Calculated properties

According to HSE06 hybrid DFT, SeO2 (selenium dioxide) (Pmc21) has a calculated widest gap near the Fermi level of 4.777 eV and a calculated gap between filled and empty levels of 4.777 eV.

According to HSE06 hybrid DFT, BaLa2O4 (Fd-3m) has a calculated widest gap near the Fermi level of 4.908 eV and a calculated gap between filled and empty levels of 4.908 eV.

At the B1WC level, the neutral selenium vacancy (site 1 of 2) in Ag2Ga2Se3Po (C2) (32-atom cell) shows a calculated widest gap near the Fermi level of 1.161 eV and a calculated gap between filled and empty levels of 1.161 eV.

According to HSE06 hybrid DFT, sulfur on the oxygen site (3-fold site) in Bi12SnO20 (I23) (1 in 20) has a calculated widest gap near the Fermi level of 3.303 eV and a calculated gap between filled and empty levels of 3.303 eV. Experiment gives undoped Bi12SnO20 (I23) a band gap of 2.86 eV (powder, 295 K, diffuse reflectance).

According to HSE06 hybrid DFT, PbCd5Se6 (R3) has a calculated widest gap near the Fermi level of 1.315 eV and a calculated gap between filled and empty levels of 1.315 eV.

According to HSE12, Cd5ZnS4Se2 (Cm) has a calculated widest gap near the Fermi level of 2.291 eV and a calculated gap between filled and empty levels of 2.291 eV.

According to r2SCAN+D3(BJ), tellurium on the iodine site in AlSeI (C2/m) (1 in 12) has a calculated widest gap near the Fermi level of 0.975 eV and a calculated gap between filled and empty levels of 0.873 eV.

At the DFT (PBEsol) level, the neutral oxygen vacancy (1-fold site) in KFeMo2O8 (P-3m1) (36-atom cell) shows a calculated widest gap near the Fermi level of 0.866 eV and a calculated gap between filled and empty levels of 0.000 eV.

At the LAK level, the neutral zinc self-interstitial in MgZn2SeTe2 (P3m1) (24-atom cell) shows a calculated widest gap near the Fermi level of 0.436 eV and a calculated gap between filled and empty levels of 0.436 eV.

According to HSE06 hybrid DFT, molybdenum on the magnesium site in magnesium metasilicate ilmenite (1 in 8) has a calculated widest gap near the Fermi level of 3.766 eV, a calculated gap between filled and empty levels of 1.964 eV, a net spin moment of the cell of 2 μB and a largest spin moment on one atom of 1.652 μB. Experiment gives undoped MgSiO3 (enstatite, Pbca) a band gap of 8.8 eV (300 K, normal-incidence specular reflectance).

At the HSE06 hybrid DFT level, rubidium on the potassium site (site 1 of 2) in K2TlAsCl6 (R3) (1 in 6) shows a calculated widest gap near the Fermi level of 2.889 eV and a calculated gap between filled and empty levels of 2.889 eV.

At the WC level, chalcopyrite copper aluminum ditelluride shows a calculated widest gap near the Fermi level of 1.271 eV and a calculated gap between filled and empty levels of 1.271 eV. As measured, it has a band gap of 2.06 eV (chalcopyrite, 300 K).

At the HSE06 hybrid DFT level, neutral zirconium on the vanadium site in ZrVF6 (I4/mmm) (32-atom cell) shows a calculated widest gap near the Fermi level of 1.666 eV, a calculated gap between filled and empty levels of 0.000 eV, a net spin moment of the cell of 1 μB and a largest spin moment on one atom of 2.694 μB.

According to r2SCAN+rVV10, lead on the thallium site in Tl2TeCl2Br4 (C2/m) (1 in 8) has a calculated widest gap near the Fermi level of 1.764 eV and a calculated gap between filled and empty levels of 0.000 eV.

At the HSE06 hybrid DFT level, Cd3HgZn2Te6 (Pm) shows a calculated widest gap near the Fermi level of 1.258 eV and a calculated gap between filled and empty levels of 1.258 eV.

At the r2SCAN-L level, Al13Ge2P10Sb5 (C2) (far pair) (remark: doubtful) shows a calculated widest gap near the Fermi level of 0.413 eV.